First-principles data

compound & symmetry & system & theory & remark & result & lab value \\
\hline
BeAg2Br4 & I-42m & - & CAM-B3LYP & - & calculated bandgap 6.60 eV & - \\
TaZn2Al & P4/mmm & - & DFT-PBEsol & - & E_form -0.18 eV/atom & - \\
B-Ta2O5 & C2/c, No. 15 & - & DFT (LDA) & doubtful: it includes the strain energy of another functional's geometry & E_form -3.20 eV/atom & Ta2O5 (phase not stated): formation enthalpy -2100 kJ/mol (298 K) \\
rhombohedral MgHg2Zn2Te5 & R3m, No. 160 & - & hybrid DFT (HSE06) & - & calculated minimum vertical band gap 1.049 eV & - \\
hexagonal Sc3Ga4Si2 & P-62m, No. 189 & - & hybrid DFT (HSE06) & - & average DOS within approximately ±0.2 eV of the Fermi level 0.327 states/eV per atom & - \\
monoclinic La6AsP3Se2 & C2, No. 5 & under biaxial strain of +2.4% in the (100) plane, other dimensions fixed & DFT-PBEsol & without LO-TO splitting & top zone-centre optical mode 241 cm^-1 & - \\
tetragonal Sr2ZnGa3Al4 & P-4m2, No. 115 & - & hybrid DFT (HSE06) & - & average DOS within approximately ±0.2 eV of the Fermi level 0.145 states/eV per atom & - \\
cubic TaRuCoCu & F-43m, No. 216 & - & PET-OMat-S (machine-learned potential) & - & E_form -0.07 eV/atom & - \\
alpha-quartz GeO2 & - & - & PET-OMAD-S (machine-learned potential) & without LO-TO splitting & top zone-centre optical mode 898 cm^-1 & highest zone-centre phonon 960 cm⁻¹ (Raman) \\
tetragonal MgLaPd2 & P4/mmm, No. 123 & - & DFT-PBEsol & without LO-TO splitting & top zone-centre optical mode 260 cm^-1 & - \\
Cu3Au-type ScIr3 & - & - & HSE12 & - & volume per atom 14.9 Å³/atom & - \\
rhombohedral Mo2Cr3Fe & R-3m, No. 166 & -3% uniaxial strain parallel to [11-20] & OFR2 & - & average DOS within approximately ±0.2 eV of the Fermi level 1.349 states/eV per atom; total energy per atom referenced to zero strain 9.787 meV per atom; uniaxial tensile stress (negative in compression) -8.598 GPa & - \\
cubic HgTe & F-43m, No. 216 & -1.5% [110] uniaxial strain, lateral dimensions fixed & PBEsol+D3(BJ) & - & total energy per atom referenced to zero strain 1.659 meV per atom; uniaxial tensile stress (negative in compression) -1.048 GPa & - \\
tetragonal RbMgSb & P4/nmm, No. 129 & - & DFT-PBEsol & - & E_form -0.59 eV/atom & - \\
orthorhombic MgAlInSe4 & Imma, No. 74 & - & DFT-PBEsol & - & electron effective mass m* 0.34 m0 & - \\
tetragonal Mg2Sc2Au2AgZn & P-4m2, No. 115 & - & PET-MAD-S 1.6 (machine-learned potential) & - & frequency of the lowest Γ-point optical mode (negative values denote imaginary frequencies) 28.54 cm^-1 & - \\
tetragonal BaAgGa3 & I4mm, No. 107 & - & hybrid DFT (HSE06) & - & volume per atom 23.3 Å³/atom & - \\
rhombohedral MgGeN2 & R-3m, No. 166 & -1% uniaxial strain parallel to [11-20] & DFT-PBEsol & doubtful & κl,avg (300 K) 19.40 W/(m·K); c-axis lattice thermal conductivity at 300 K 15.77 W/(m·K) & - \\
monoclinic IrSnTe4 & C2/m, No. 12 & +1.5% uniaxial strain parallel to [001] & DFT (r2SCAN) & - & average DOS within approximately ±0.2 eV of the Fermi level 0.438 states/eV per atom; total energy per atom referenced to zero strain 1.771 meV per atom; uniaxial tensile stress (negative in compression) 1.340 GPa & - \\
Zn3InAlSe3S3 & P1 & - & PBEsol+D3(BJ) & - & electron effective mass m* 0.17 m0 & - \\
tetragonal Mg3Se2Te & I-4m2, No. 119 & - & LDA+SOC & - & electron effective mass m* 0.18 m0 & - \\
Tl4Bi & P-3m1 & - & BEEF-vdW & - & volume per atom 33.4 Å³/atom & - \\
zinc-blende ZnTe & - & (111) in-plane biaxial strain of +1.5% & DFT (r2SCAN) & - & κl,avg (300 K) 15.29 W/(m·K); in-plane (⊥ c) lattice thermal conductivity at 300 K 14.70 W/(m·K); c-axis lattice thermal conductivity at 300 K 16.45 W/(m·K); average lattice thermal conductivity of the isotopically pure crystal at 300 K 15.91 W/(m·K) & unstrained ZnTe (F-43m): thermal conductivity 18 W/(m K) (300 K); unstrained ZnTe (cubic, F-43m): thermal conductivity 0.18 W/(cm K) (300 K) \\
SrLi4P2 & R-3m & - & HISS & - & calculated bandgap 1.96 eV & - \\